Computed values

[rigid-ion Morse (force field)] Zn3MgO4 (P-4m2), +1.5% uniaxial deformation along [110]: volume = 12 Å³ per atom
[MACE-MPA-0 (machine-learned potential)] NiPtSi2 (Pmn21): volume = 14 Å³ per atom
[DFT-PBE] Ru3CoHf2Si4 (C222): volume = 15 Å³ per atom
[PBE+U] Pb2FeB2O6 (P21/c): volume = 14 Å³ per atom
[r2SCAN+SOC] Fe2SSe (P-6m2): volume = 13 Å³ per atom
[DFT-PBE] AlIn5P2As4 (Pm), -1.6% isotropic strain within the (001) plane: volume = 27 Å³ per atom
[DFT-PBEsol] YLaO3 (P3m1), under 2.5 GPa pressure: volume = 14 Å³ per atom
[non-SCC DFTB (tight binding)] orthorhombic tridymite (SiO2) (C2221): volume = 14 Å³ per atom [experiment: volume 15.08 Å³/atom (diffraction)]